HSE06 gives a (10-10)-oriented surface of La3PdSn3Ge2 (P-62m) (6.6-Å-thick slab) a computed electronic band gap of 0.00 eV. HSE06 predicts that In2CrO6 (I-42m) has a computed electronic band gap of 3.08 eV. HSE06 gives a (11-20)-oriented surface of MoCo3Si5 (P3m1) (5.7-Å-thick slab) a computed electronic band gap of 0.00 eV. LDA (VWN) gives a (100)-oriented surface of SrRh2Bi2 (P2_1/m) (9.6-Å-thick slab) a computed electronic band gap of 0.00 eV. WC gives Y4Zn3Sn (R-3m) a computed electronic band gap of 0.00 eV. HSE06 predicts that a (110) film of Ti6C5 (about 9 Å thick, with Nb for the outermost Ti) has a computed electronic band gap of 0.00 eV. r²SCAN+rVV10 predicts that CsCuCdSeS (C2/m) has a computed electronic band gap of 2.27 eV. rMS-RPBEl gives CaCo2B2N (I4/mmm) a computed electronic band gap of 0.00 eV. WC gives a (100)-oriented surface of SrVCoP2 (I-4m2) (3.8-Å-thick slab) a computed electronic band gap of 0.00 eV. r2SCAN predicts that a (010)-oriented surface of Cs2In2As2O (C2/m) (4.3-Å-thick slab) has a computed electronic band gap of 1.07 eV. Measurements on SnSSe (alloy, P-3m1) find a band gap of 1.59 eV (nanostructure, diffuse reflectance). rev-vdW-DF2 predicts that a nanosheet of SnSSe (P6_3mc) (4 layers thick) (remark: doubtful: the gap is so narrow that the bands may be crossed or inverted) has a computed electronic band gap of 0.13 eV. HISS predicts that a (001)-oriented surface of Y2AgSe (Cmcm) (8.3-Å-thick slab) has a computed electronic band gap of 0.00 eV.